Simulation summary

compound & symmetry & case & method & remark & result & measured \\
\hline
tetragonal In₂SbP & I4̄2d, #122 & - & HSE06+D3 & - & formation energy -0.19 eV per atom & - \\
Ni12Zn4N3 & Im-3m & - & DFT-r2SCAN & - & calculated band gap 0.00 eV & - \\
monoclinic Zr₄N₅ & C2/m, #12 & - & DFT-r2SCAN & - & formation energy -1.85 eV per atom & - \\
tetragonal MgHg₄S₅ & I4̄m2, #119 & - & r²SCAN+rVV10 & - & net magnetic moment 0.00 μB per atom & - \\
orthorhombic KTa₂Mo₂Si₈N₁₆ & Amm2, #38 & - & DFT-r2SCAN & - & volume 12.3 Å³ per atom & - \\
TaNb3N4 & P-6m2 & neutral N vacancy & r²SCAN with the RPA's correction & - & energy of a vacancy of the most electronegative element with the RPA's correction 4.49 eV & - \\
orthorhombic Sr₂Ni₂ScO₄Cl₂F & Cmcm, #63 & - & TASK & - & calculated excess of the least direct gap over the band gap in TASK 0.12 eV & - \\
GaAlO3 & P21/m & - & DFT-r2SCAN & - & density 4.83 g/cm³; energy above competing phases 19 meV/atom; cohesive energy 5.67 eV/atom & - \\
cubic Y₆Ni₂₃ & Fm3̄m, #225 & - & DFT-r2SCAN & - & formation energy -0.28 eV per atom & - \\
tetragonal KAlTe₂ & I4/mcm, #140 & - & DFT-HSE06 & - & calculated least direct gap 2.59 eV; calculated band gap with spin-orbit coupling 2.33 eV; density 4.06 g/cm³; energy above competing phases 11 meV/atom & - \\
orthorhombic TaWTcC₂N & Amm2, #38 & - & DFT-PBEsol & - & calculated band gap 0.00 eV & - \\
monoclinic BiRuSe (0 0 1) & P2₁/c, #14 & - & DFT-r2SCAN & - & surface energy 1.00 J/m² & - \\
trigonal CuMg₃₀InV₁₆O₇₂ & P3, #143 & - & DFT-r2SCAN & - & calculated band gap 0.95 eV & - \\
K3Sr16Sm5SbAsS22 & Cm & - & r²SCAN+rVV10 & 4f moments left out & net magnetic moment 0.00 μB per atom & - \\
Cs2KTlW2S8 & Pmc21 & - & HSE06+D3 & - & calculated least direct gap 2.87 eV; density 4.63 g/cm³ & - \\
tetragonal DyOCl & P4/nmm, #129 & - & DFT-r2SCAN & 4f moments left out & net magnetic moment 0.00 μB per atom & saturation moment per atom = 3.067 μB (tetragonal PbFCl-type, single crystal, in a saturating field, along a, 2 K, magnetometry) \\
tetragonal RbCuZnTe₂ & I4̄m2, #119 & - & HSE06 with spin-orbit coupling & - & calculated band gap 1.60 eV & - \\
trigonal K₂Sc₆Se₉ (0001) & P3̄1m, #162 & - & DFT-r2SCAN & - & surface energy 0.32 J/m² & - \\
monoclinic La₃Mg₃Ru₂ & C2/m, #12 & - & DFT-r2SCAN & - & volume 25.8 Å³ per atom & - \\
W2Co3Ge & P63/mmc & (11-20) surface, slab: large & RPBE & - & adsorption energy of C by RPBE 0.93 eV; adsorption energy of O by RPBE -1.27 eV; adsorption energy of C less that of O by RPBE 2.20 eV & - \\
triclinic PbMg₃₉O₄₀ & P1̄, #2 & - & DFT-r2SCAN & - & density 3.93 g/cm³; energy above competing phases 50 meV/atom; cohesive energy 5.18 eV/atom & - \\
hexagonal Ta₃B₂C₂ & P6̄m2, #187 & rich: C & DFT-PBEsol & - & surface energy of the lowest termination of the easiest face at the C-rich limit 3.08 J/m² & - \\
alpha-BaTi(PO₄)₂ (0 0 1) & - & - & DFT-r2SCAN & - & surface energy 0.73 J/m² & - \\
orthorhombic SrTi₂O₅ & Cmcm, #63 & - & DFT-r2SCAN & - & formation energy -3.28 eV per atom & - \\
Ti2TaNb2O7(PO4)3 & P1 & - & DFT-r2SCAN & - & density 4.60 g/cm³; energy above competing phases 43 meV/atom; cohesive energy 6.32 eV/atom & - \\
orthorhombic MgZn₂O₃ & Immm, #71 & - & DFT-r2SCAN & - & volume 9.6 Å³ per atom & - \\
tetragonal Cu₂InSn & P4/mmm, #123 & - & DFT-r2SCAN & - & density 8.45 g/cm³; cohesive energy 3.13 eV/atom; states at Fermi level 0.391 per eV per atom & - \\
anatase-type ZrO2 & I41/amd & - & the RPA on two polymorphs (on r²SCAN's orbitals) & - & energy above the other structure by the RPA 69 meV per atom & - \\
orthorhombic WSi₂ & Fddd, #70 & - & DFT-r2SCAN & - & density 9.95 g/cm³; energy above competing phases 133 meV/atom; cohesive energy 5.95 eV/atom; states at Fermi level 0.23 per eV per atom & WSi2 (tetragonal MoSi2 type, I4/mmm): density = 9.88 g/cm³ \\
rhombohedral Bi₂SeS₂ & R3̄m, #166 & - & r²SCAN+rVV10 & - & volume 27.1 Å³ per atom & - \\
TiGe & I41/amd & - & DFT-r2SCAN & - & calculated band gap 0.00 eV & - \\
rhombohedral GaSeI (0001) & R3m, #160 & - & r²SCAN+D4 & - & surface energy 0.12 J/m² & - \\